Calculated properties

At the r2SCAN level, Y₄RuZn₃ (Pmmm, #47) shows an Y 4d partial density of states at the Fermi level per eV per Y atom of 0.92, a Ru 4d partial density of states at the Fermi level per eV per Ru atom of 0.38 and a Zn 3d partial density of states at the Fermi level per eV per Zn atom of 0.018.
At the r2SCAN level, TiPt₅Al (P4/mmm, #123) shows a bulk modulus of 217 GPa.
At the r2SCAN level, Mg4Pd3As (R-3m) shows a 450 nm reflectance of 58 %, a 550 nm reflectance of 63 %, a 633 nm reflectance of 65 % and a 650 nm reflectance of 65 %.
At the r2SCAN level, Y₄PtSe₂S (P2/m, #10) shows a perceptual lightness L* of 58, a CIE 1976 a* coordinate of -2, a yellowness (b*) of 2 and a chroma C* of 2.
According to r2SCAN, Hf2NiCu3 (P4mm) has a C11 of 196 GPa, a C12 of 143 GPa, a C13 of 117 GPa, a C33 of 263 GPa, a C44 of 62.7 GPa and a C66 of 120 GPa.
According to r2SCAN+rVV10 shifted to the HSE06 gap, K2LiGaSb2 (Ibam) has a refractive index along the a axis at 589 nm of 3.55, a real part of the refractive index for E ∥ b at 589 nm of 3.20 and a c-axis refractive index at 589 nm of 3.92.
According to r2SCAN, V2RuPt (Cmmm) has a volume dependence of the magnetic moment, ∂ln m/∂ln V of 6.53 and a B of 244 GPa.
At the r2SCAN level, La₆Zn₅In (Cmmm, #65) shows a formation energy of -0.37 eV atom⁻¹.
At the r2SCAN level, RbHo₂Cu₃S₅ (Cmcm, #63) shows a mean Bader atomic volume of rubidium of 25.2 Å³, a mean Bader atomic volume of holmium of 14.6 Å³, a mean Bader atomic volume of copper of 13.9 Å³ and a mean Bader atomic volume of sulfur of 25.5 Å³.
According to r2SCAN+rVV10, La₂YBi₂ (P4/mbm, #127) has a density of states at the Fermi level with spin-orbit coupling of 0.59 per eV per atom.
According to r2SCAN+rVV10, Ba₂Bi₂O₂S₃ (C2/m, #12) has an effective mass of electrons of 0.47 m_0.
According to r2SCAN, Zr₂IrSi (Amm2, #38) has a theoretical energy gap of 0.00 eV.
According to r2SCAN+U+rVV10, LiCo₂Cl₆ (C2/c, #15) has a volume per atom of 22.7 Å3/atom.
According to r2SCAN, Ba₂IrCu (Amm2, #38) has a volume per atom of 29.7 Å3/atom.
At the r2SCAN level, ScCo₂CP (Cmcm, #63) shows an Im ε_inter at ħω = 0.5 eV of 47, an Im ε_inter at ħω = 0.75 eV of 39, an Im ε_inter at ħω = 1 eV of 27, an Im ε_inter at ħω = 1.25 eV of 23, an Im ε_inter at ħω = 1.5 eV of 21 and an Im ε_inter at ħω = 2 eV of 21.
At the r2SCAN level, ScIrGa₃ (Pm3̄m, #221) shows a shear modulus of 59.8 GPa, a Young's modulus E of 157 GPa, a Poisson's coefficient ν of 0.31, a calculated density of 9.20 g/cm³, a B of 138 GPa and an A_U of 0.39.
According to r2SCAN, Hf2Pd2Cu2InGa (P-4m2) has a free-carrier plasma energy without interband screening of 4.08 eV, a minimum Drude plasma frequency over polarization directions of 3.84 eV, an energy of the lowest plasmon mode of 13.67 eV, a localized surface plasmon resonance quality factor −ε_1/ε_2 at 633 nm of 0.22, an α_s (opaque sample) of 48 % and a T_lum (film thickness 10 nm) of 35 %.
At the r2SCAN level, Y₂Ru₃Pt (R3̄m, #166) shows a volume per atom of 17.9 Å3/atom.
At the r2SCAN level, Y₂ZnB₂ (Cmmm, #65) shows a formation energy of -0.47 eV atom⁻¹.
At the r2SCAN level, BaSrCuSi₃ (Fmmm, #69) shows a small-sphere absorption in water over the 400–700 nm range of 11 μm²/μm³ and a small-sphere absorption in water over the 700–1350 nm range of 5.9 μm²/μm³.
At the r2SCAN+U level, CaLa₃Fe₄O₁₂ (Pm, #6) shows a bulk modulus of 173 GPa.
According to r2SCAN, NiPdCuZn (F4̄3m, #216) has a plasma frequency of 5.42 eV, a Fermi velocity v_F (rms) of 8.50 ×10⁵ m/s and a ρλ of 14.2 ×10⁻¹⁶ Ω m².
According to r2SCAN, Au₂Zn (P6₃/mmc, #194) has a ⟨q_Bader⟩(Au) of -0.34 e and a ⟨q_Bader⟩(Zn) of 0.68 e.
According to r2SCAN shifted to the HSE06 gap, calcium orthovanadate (Ca₃V₂O₈) (C2/m, #12) has a direct optical absorption onset E_onset at 1 μm⁻¹ of 5.27 eV, a theoretical excess of the optical onset over the energy gap of 0.18 eV, a direct optical absorption onset E_onset at 10 μm⁻¹ of 5.45 eV, a direct optical absorption coefficient α at λ = 589 nm of 0.00 per μm and a η_max of an ideal 0.5 μm thick solar cell (direct transitions only) of 0.0 %.
According to r2SCAN+rVV10, Ba2Sr3Bi3 (P63/mcm) has a density of states at the Fermi level with spin-orbit coupling of 0.12 per eV per atom.
According to r2SCAN, Sc2ZrInB (P4/mmm) has an occupation n_3d per Sc atom of 1.7, a scandium 3d band centre (filled states only, Fermi level at zero) of -1.38 eV, an occupation n_4d per Zr atom of 2.9, a zirconium 4d band centre (filled states only, Fermi level at zero) of -1.59 eV, an occupation n_5s per In atom of 1.2 and an indium 5s band centre (filled states only, Fermi level at zero) of -5.37 eV.
At the r2SCAN level, Mg₄In₂N (I4₁/amd, #141) shows a mean Bader atomic volume of magnesium of 6.4 Å³, a mean Bader atomic volume of indium of 39.8 Å³ and a mean Bader atomic volume of nitrogen of 22.0 Å³.
At the r2SCAN+rVV10 level, AgMn(IO₃)₃ (P1̄, #2) shows a volume per atom of 14.9 Å3/atom. Experimentally, AgMn(IO3)3 (P-1) has a volume of 15.34 Å³/atom (293 K, diffraction).
According to r2SCAN shifted to the HSE06 gap, Cu₃Ta₇O₁₉ (P6₃/m, #176) has a refractive index extrapolated to infinite wavelength of 2.30, an electronic dielectric constant of 5.31, an index of refraction n for 589 nm light of 2.42, a long-wavelength Δn of 0.053, a birefringence Δn at 589 nm of 0.102 and a direct optical absorption onset E_onset at 1 μm⁻¹ of 2.88 eV.
At the r2SCAN level, BaAg2Sn2 (I4/mmm) shows a small-sphere absorption in water over the 400–700 nm range of 19 μm²/μm³ and a small-sphere absorption in water over the 700–1350 nm range of 10 μm²/μm³.
According to r2SCAN, stannite copper cadmium germanium selenide has an effective hole mass parallel to the ab plane of 0.74 m_0 and a hole effective mass along the c axis of 0.74 m_0.
According to r2SCAN, Cu₂InTeS₂ (Cc, #9) has a volume per atom of 22.4 Å3/atom.